We ran r²SCAN on monoclinic Y-Mo compound YMo (P2_1/c) and found that its average volume per atom is 23.6 Å³ per atom.

When NaAgXeO2 (P21/c) is calculated with r²SCAN, the average volume per atom is 23.8 Å³ per atom.

When tetragonal barium yttrium tantalate is calculated with r²SCAN, the average volume per atom is 15.1 Å³ per atom.

Experiment gives NbCo2 (Fd-3m) a volume of 12.95 Å³/atom (diffraction). We ran r2SCAN+rVV10 on C15 NbCo2 and found that its average volume per atom is 12.9 Å³ per atom.

When trigonal MnWSiS6 (P3m1) is calculated with r2SCAN+rVV10, the average volume per atom is 18.2 Å³ per atom.

When cubic Ti-Mn-Cu compound Ti2MnCu (Fm-3m) is calculated with r²SCAN, the average volume per atom is 13.6 Å³ per atom.

As measured, PtHg (P4/mmm) has a volume of 16.88 Å³/atom (diffraction). We ran r²SCAN on monoclinic Pt-Hg compound PtHg (C2/m) and found that its average volume per atom is 19.6 Å³ per atom.

We ran r²SCAN on MgPdF5 (Cm) and found that its average volume per atom is 14.1 Å³ per atom.

We ran r²SCAN on Ba4CuO4 (P4/nmm) and found that its average volume per atom is 20.7 Å³ per atom.

We ran r²SCAN on CrMn2Pd (I-4m2) and found that its average volume per atom is 14.8 Å³ per atom.

We ran r2SCAN+U on monoclinic NiPd2F6 (nickel palladium fluoride) (P2_1) and found that its average volume per atom is 13.0 Å³ per atom.

We ran r²SCAN on monoclinic NdCu2O4 (neodymium copper oxide) (C2/c) and found that its average volume per atom is 11.6 Å³ per atom.

We ran r²SCAN on orthorhombic Nb-Ru-In-Sn compound NbRuIn2Sn3 (Fmm2) and found that its average volume per atom is 22.2 Å³ per atom.

As measured, CuCoO2 (R-3m) has a volume of 10.05 Å³/atom (diffraction). We ran r2SCAN+U on 2H delafossite CuCoO2 and found that its average volume per atom is 9.8 Å³ per atom.

When monoclinic Co-Sn compound Co4Sn5 (C2/m) is calculated with r²SCAN, the average volume per atom is 17.6 Å³ per atom.

When monoclinic CuIn2GeO6 (P2_1/m) is calculated with r²SCAN, the average volume per atom is 11.5 Å³ per atom.

When tetragonal Ti-W-Pt compound Ti2W3Pt (P4/mmm) is calculated with r²SCAN, the average volume per atom is 15.7 Å³ per atom.

We ran r²SCAN on monoclinic Ba2SnMo2N4 (barium tin molybdenum nitride) (P2_1) and found that its average volume per atom is 20.8 Å³ per atom.

We ran r2SCAN+rVV10 on triclinic NiPtS2 (nickel platinum sulfide) (P1) and found that its average volume per atom is 15.7 Å³ per atom.

When triclinic Cu2RuO3 (copper ruthenium oxide) (P1) is calculated with r²SCAN, the average volume per atom is 11.6 Å³ per atom.

We ran r²SCAN on Mo2S5 (P1) and found that its average volume per atom is 21.0 Å³ per atom.

We ran r²SCAN on trigonal Al2ZrN3 (aluminum zirconium nitride) (P3m1) and found that its average volume per atom is 11.0 Å³ per atom.

When Fe2Al5Ge3 (Amm2) is calculated with r²SCAN, the average volume per atom is 16.5 Å³ per atom.

When trigonal Mg2O (magnesium oxide) (P-3m1) is calculated with r²SCAN, the average volume per atom is 13.4 Å³ per atom.

We ran r²SCAN on monoclinic Al3C2 (aluminum carbide) (C2/c) and found that its average volume per atom is 12.0 Å³ per atom.

When orthorhombic Ba2Fe3IrAs4 (barium iron iridium arsenide) (C222) is calculated with r²SCAN, the average volume per atom is 21.1 Å³ per atom.

When CaB2O4 (Pccn) is measured, the volume is 10.35 Å³/atom (diffraction). We ran r²SCAN on calcium metaborate-IV and found that its average volume per atom is 8.7 Å³ per atom.

When hexagonal CsPaSe3 (cesium protactinium selenide) (P6_3/mmc) is calculated with HSEsol, the average volume per atom is 35.7 Å³ per atom.

When tetragonal La2AcMnPO3Te (P4/nmm) is calculated with HSE06, the average volume per atom is 21.2 Å³ per atom.

When monoclinic RuIrO5 (ruthenium iridium oxide) (C2/m) is calculated with r2SCAN+rVV10, the average volume per atom is 11.1 Å³ per atom.

When monoclinic Si3B10C (Cm) is calculated with r²SCAN, the average volume per atom is 9.7 Å³ per atom.

When rhombohedral Fe2S3 (diiron trisulfide) (R-3c) is calculated with r2SCAN+rVV10, the average volume per atom is 16.7 Å³ per atom.